Simulation summary

Hf2Zr3Ti2N7 (space group C2/m), -1% uniaxial strain along [001]; GGA-PBEsol; volume: 11.0 Å³ per atom
NbP$_{4}$ (space group #123); GGA-PBE; bulk modulus: 122 GPa
wurtzite boron phosphide (space group #186), +1% biaxial strain parallel to (0001); GFN1-xTB (tight binding); volume: 12.2 Å³ per atom [experimental value: unstrained BP (F-43m): volume 11.68 Å³/atom (diffraction)]
rhombohedral perovskite AlBiO$_{3}$, (0001)-plane biaxial strain: -3%, cell clamped out of plane; HSE06@PBE; calculated band gap: 3.93 eV
RbLaSn2S6 (space group P4/mmm); LDA; density of states within about 0.2 eV of the Fermi level: 0.184 states/eV per atom
GeSi$_{2}$O$_{6}$ (space group #5), [100]–[010] shear strain: +1.5%; GGA-PBE; mean electron effective mass: 0.54 electron masses
ScGe$_{2}$SbTe$_{5}$ (space group #156), -1.5% biaxial strain parallel to (0001); rev-vdW-DF2; strain normal to the (0001) plane: 1.209 %
ZrAl$_{2}$CaO$_{6}$ (space group #123), lattice parameters set to SrAl$_{2}$ZrO$_{6}$ values; GGA-PBE; calculated smallest direct gap: 2.379 eV